Computed values

We ran PBEsol on TlNbO4 [P2/c] and found that its volume is 12.8 Å³ per atom.
We ran PBEsol on PdCo2Sn4 [C2/m] (+0.8% biaxial strain in the (100) plane) and found that its volume is 18.4 Å³ per atom.
We ran SevenNet-l3i5 (machine-learned potential) on Ag2SiO3 [P212121] (-0.75% biaxial strain in the (001) plane) and found that its volume is 14.0 Å³ per atom. Experimentally, unstrained Ag2SiO3 (P212121) has a volume of 13.35 Å³/atom (diffraction).
When NpSe [Fm3̄m, No. 225] is calculated with OFR2, the volume is 23.8 Å³ per atom.
We ran MACE-MPA-0 (machine-learned potential) on Ge₅Se₃Te₂ [C2/m, No. 12] (at 1.5 GPa) and found that its volume is 23.7 Å³ per atom.
We ran r2SCAN on Zr₅Si₄ [R3̄m, No. 166] and found that its volume is 20.3 Å³ per atom.
When NdSH [P4/nmm, No. 129] is calculated with PBEsol, the volume is 15.7 Å³ per atom.
We ran PET-OMat-S (machine-learned potential) on NbAlSr₂O₆ [Fm3̄m, No. 225] (+0.75% isotropic strain within the (111) plane) and found that its volume is 12.4 Å³ per atom.